Calculated properties

Calculations on B6N5Sb (space group Cm) with GFN1-xTB (tight binding) yield a bulk modulus B of 242 GPa.
With MACE-MPA-0 (machine-learned potential), we obtain for HfZrTi2N4 (space group Pmmm) (+1.6% biaxial strain in the (010) plane) an atomic volume of 11.2 Å^3/atom.
With DFT (PBE), we obtain for ordered PbS0.2Te0.8 (space group I4/mmm) ((001) biaxial strain, ε = +1.5%) (remark: doubtful) a hole effective mass (harmonic mean over directions) of 0.151 m0.
With DFT (PBE), we obtain for Ta2ZrGe2Si4 (space group C2) a mass density of 8.288 g/cm³, a mean nearest-neighbor separation of 2.649 angstrom, a unit-cell parameter a of 4.945 angstrom, a lattice parameter b of 8.506 angstrom, a lattice parameter c of 6.770 angstrom and a conventional unit cell angle β of 90.03 degrees.
As measured, unstrained MoP (P-6m2) has a volume of 14.35 Å³/atom (diffraction). With PET-OMAD-S (machine-learned potential), we obtain for molybdenum phosphide (space group P63/mmc) (ε_[1-100] = +3%, uniaxial) an atomic volume of 14.3 Å^3/atom.
In experiments on WSSe (alloy, P63/mmc), the optical gap is 1.77 eV (1 layer, micro-photoluminescence peak). Calculations on WSSe (space group P-6m2) with GFN1-xTB (tight binding) yield a theoretical minimum direct band gap of 1.790 eV.
With GW (G₀W₀@PBE), we obtain for cubic perovskite RbMgF3 (space group Pm-3m) a theoretical minimum direct band gap of 11.40 eV.
Calculations on K2SbNbO6 (space group Pm) (+3% shear strain between [100] and [010]) with r²SCAN+rVV10 yield a theoretical energy band gap of 1.24 eV.
With WC, we obtain for Ni2CoMn (space group Pmmm) a net magnetization of 0.00 μ_B/atom.
With GFN1-xTB (tight binding), we obtain for Sn7Si3 (space group R3m) a Hill-averaged shear modulus G_H of 20.14 GPa, a Young's modulus (Voigt–Reuss–Hill average) of 54.40 GPa, an elastic constant C11 of 89.71 GPa, an elastic constant C12 of 47.81 GPa, an elastic constant C13 of 42.86 GPa and an elastic constant C33 of 101.0 GPa.
Calculations on ordered Ge0.75Si0.25 (space group P-4m2) ((100) biaxial strain, ε = -3%) with rVV10 yield a lowest optical phonon frequency at Γ (imaginary shown as negative) of 77.55 cm⁻¹.
Calculations on MoWSSe3 (space group Cm) with GFN1-xTB (tight binding) yield an atomic volume of 18.6 Å^3/atom.
Calculations on LiKTe (space group P4/nmm) ((001) biaxial strain, ε = -1%) with DFT (PBEsol) yield a strain energy of 0.668 meV/atom and a mean biaxial stress (tension positive) of -0.383 GPa.
With DFT (r2SCAN), we obtain for a sheet of WMoS2Te2 (+1% biaxial strain in its plane) a mean nearest-neighbor separation of 2.512 angstrom, a thickness t measured between outermost atomic centres of 3.636 angstrom, a min. Mo–1NN distance of 2.442 angstrom and a longest Mo bond length in the first coordination shell of 2.735 angstrom.
With DFT (PBEsol), we obtain for Cu2AuI3 (space group P3m1) a mass density of 6.936 g/cm³, a mean nearest-neighbor separation of 2.591 angstrom, a unit-cell parameter a of 4.265 angstrom, a lattice parameter c of 21.42 angstrom and an average I-site bond length (first coordination sphere) of 2.599 angstrom.
Calculations on AlGaNAs (space group Pm) with DFT (PBE) yield an atomic volume of 16.6 Å^3/atom.
Measurements on HfSiO4 (amorphous) find a band gap of 6.0 eV. With HSE06@PBE, we obtain for scheelite-type HfSiO4 (space group I41/a) a theoretical energy band gap of 6.94 eV.
Calculations on Fe2TiO5 (space group Cmc21) (+3% uniaxial strain along [100], other dimensions held) with revPBE yield a net magnetization of 0.00 μ_B/atom.
With DFT (PBEsol), we obtain for MnCo2Fe3 (space group P4/mmm) a density of states within about 0.2 eV of the Fermi energy of 0.887 states/eV per atom, a DOS spin polarization near E_F of 16.40 % and a largest atomic spin magnetic moment of 2.784 μ_B.
Experimentally, unstrained ZnO (zinc blende, F-43m) has a band gap of 3.27 eV. Calculations on zinc oxide (space group F-43m) ((111) biaxial strain, ε = +1%) with GW (G₀W₀@PBE) yield a theoretical energy band gap of 1.60 eV.
With DFT (PBEsol), we obtain for Nb3TaAs2N2 (space group Cm) an atomic volume of 13.9 Å^3/atom.
When unstrained CuTaN2 (R-3m) is measured, the optical gap is 1.5 eV (powder, diffuse reflectance). With GLLB-SC, we obtain for delafossite copper tantalum nitride ((10-10) biaxial strain, ε = -1.6%) a theoretical energy band gap of 1.63 eV.
Calculations on Al4SbP3 (space group P-43m) (-1% uniaxial strain along [001]) with AM05 yield an atomic volume of 22.4 Å^3/atom.
In experiments on unstrained KF (Fm-3m), the density is 2.505 g/cm³. In experiments on unstrained KF (cubic NaCl, Fm-3m), a = 5.348 Å. Calculations on rock-salt potassium fluoride (ε_[111] = +1.5%, uniaxial) with DFT (PBEsol) yield a unit-cell parameter a of 5.319 angstrom, a mass density of 2.565 g/cm³, a mean nearest-neighbor separation of 2.660 angstrom, a min. F–1NN distance of 2.660 angstrom, a longest F bond length in the first coordination shell of 2.660 angstrom and an average transverse strain of -0.480 %.
With DFT (PBEsol), we obtain for cubic lutetium dihydride a lowest optical phonon frequency at Γ (imaginary shown as negative) of 996.7 cm⁻¹.
Calculations on ordered Ge0.75Si0.25O2 (space group P2/m) ((010) biaxial strain, ε = +2.4%) with PBE+D3(BJ) yield a hole effective mass (harmonic mean over directions) of 1.401 m0.
With Stillinger-Weber (force field), we obtain for Zn2Hg3Cd3Se8 (space group Cmm2) ((001) biaxial strain, ε = +0.8%) (remark: without LO-TO splitting) a highest-frequency Γ mode without LO–TO splitting of 294 cm⁻¹.
With DFT (r2SCAN), we obtain for SnCdSi2O6 (space group C2/c) ((001) biaxial strain, ε = +2.4%) a unit-cell parameter a of 10.92 angstrom, a lattice parameter b of 9.409 angstrom, a lattice parameter c of 5.396 angstrom, a mass density of 4.779 g/cm³, a mean nearest-neighbor separation of 1.753 angstrom and a min. Cd–1NN distance of 2.240 angstrom.
With MACE-MPA-0 (machine-learned potential), we obtain for CuKO (space group P4/mmm) a Hill-averaged shear modulus G_H of 18.87 GPa, a Young's modulus (Voigt–Reuss–Hill average) of 47.31 GPa, an ω_max(Γ) of the simulation cell of 732.1 cm⁻¹, a Poisson's ratio (Hill) of 0.254, a polycrystalline longitudinal sound velocity of 4.231 km/s and a polycrystalline transverse sound velocity of 2.431 km/s.
With PET-MAD-S 1.6 (machine-learned potential), we obtain for RuAlLa (space group Imma) ((001) biaxial strain, ε = +0.75%) an atomic volume of 20.4 Å^3/atom.
With GLLB-SC, we obtain for Si2GeO6 (space group C222) ((001) biaxial strain, ε = -1%) an electron effective mass of 0.60 m0.
Calculations on BaCaTi2O6 (space group P4mm) (on the lattice of BaSrTi2O6) with DFT (PBE) (remark: without LO-TO splitting) yield a highest-frequency Γ mode without LO–TO splitting of 814 cm⁻¹.